How well do first-principles methods describe SrCu(SeO3)2 (C2/c)?

Volume. Calculations give 15.33 Å³/atom with DFT (r2SCAN) and 15.34 Å³/atom with r2SCAN+U. Experiment gives 15.26 Å³/atom (diffraction).